Simulation summary

Crystal	Symmetry	Case	observed	Method	Remark	Result
CdZnSe2	No. 115	-	-	r2SCAN meta-GGA	-	me* 0.11 m0
Cd2BiCl	R-3m	-	-	PET-OMAD-S (machine-learned potential)	-	elastic constant C11 34.92 GPa; elastic constant C12 47.33 GPa; elastic constant C13 30.11 GPa; elastic constant C33 55.46 GPa; elastic constant C44 0.93 GPa
HfZrS4	Pmmn	-	-	DFT (PBE)	-	volume per atom 20.6 A^3/atom
LiPd4AuAl2	No. 166	-	-	DFT (PBEsol)	-	D_calc 10.04 g/cm3; nearest-neighbor distance averaged over all atoms 2.551 Å; unit-cell parameter a 4.275 Å; c lattice constant 21.43 Å; average distance from the Au site to its 14 nearest neighbors 2.861 Å
α-cobalt sulfate	-	AFM, alternating (001) planes	-	DFT (PBEsol)	doubtful: it includes the strain energy of another functional's geometry	ΔE vs. the FM-initialized calculation -20.72 meV per Co atom
TaNbN2	No. 5	uniaxially strained by -3.6% along [100], zero transverse strain	-	DFT (PBE)	-	hole effective mass (harmonic mean over directions) 0.758 m0; strain-induced change in total energy 33.33 meV/atom; σ_uniaxial (tensile > 0) -27.79 GPa
B2 MgSc	-	-1.6% axial strain in the [110] direction	-	r2SCAN meta-GGA	-	D_calc 2.489 g/cm3; nearest-neighbor distance averaged over all atoms 3.097 Å; minimum first-shell distance around Sc 3.097 Å; d_max from Sc to its first coordination shell 3.119 Å; mean strain normal to the load axis 0.444 %
lanthanum hexaboride	No. 221	at 2.5 gigapascals	LaB6 (Pm-3m) at ambient pressure: volume 10.26 Å³/atom (diffraction)	MACE-MPA-0 (machine-learned potential)	-	volume per atom 10.3 A^3/atom
VIrSi	F-43m	-	-	DFT-LDA	doubtful: the gap is so narrow that the bands may be crossed or inverted	calculated bandgap energy 0.11 eV
BaCaF2Cl2	No. 160	-	-	SevenNet-l3i5 (machine-learned potential)	without LO-TO splitting	ω_max(Γ) 285 cm^-1
SnPtS4	Imma	-	-	DFT (PBE)	-	me* 0.45 m0
Li2NiAs2O7	No. 74	-	-	PBE+U	-	ΔHf -1.83 eV atom⁻¹
Al4PAs2Sb	No. 6	under biaxial strain of -1.5% in the (010) plane	-	DFT (PBEsol)	-	lowest optical-branch frequency at the BZ center (negative for an imaginary mode) 46.42 cm^-1
In2GaAlP4	No. 160	-	-	GFN1-xTB (tight binding)	-	volume per atom 23.9 A^3/atom
VPd3	No. 69	-	-	DFT (PBE)	-	ΔHf -0.26 eV atom⁻¹
Pd2Fe3	No. 166	-	-	DFT (PBE)	-	density of states within about 0.2 eV of the Fermi energy 1.013 states/eV per atom; spin polarisation of the electronic states near the Fermi level -70.58 %; highest spin magnetic moment among all atomic sites 2.966 μ_B
Sb2STe2	-	ultrathin sheet, strained +2.4% along both in-plane axes	-	PBE0@PBE	-	calculated Eg^dir 1.979 eV
lutetium chromite	No. 167	-	-	r2SCAN meta-GGA	-	net magnetic moment μ 0.00 Bohr magnetons per atom
WMoTe4	No. 187	-	-	DFT-LDA	-	elastic constant C33 54.81 GPa; elastic constant C44 27.86 GPa; ν (Hill average) 0.172
CoNi2Al	No. 166	-	-	DFT (PBE)	-	net magnetic moment μ 0.56 Bohr magnetons per atom
HfV2TiSi8	No. 8	-	-	r2SCAN meta-GGA	-	calculated bandgap energy 0.00 eV
Ni4In3Si3	No. 6	-	-	DFT (PBEsol)	-	volume per atom 14.9 A^3/atom
TeSe3	No. 123	+0.8% axial strain in the [001] direction	-	DFT (PBEsol)	-	density of states within about 0.2 eV of the Fermi energy 0.506 states/eV per atom; avg. Fermi velocity vF 12.47 10⁵ m/s; σ_uniaxial (tensile > 0) 0.840 GPa
MoS2	-	sheet	-	Stillinger-Weber (force field)	-	lowest optical-branch frequency at the BZ center (negative for an imaginary mode) 269.5 cm^-1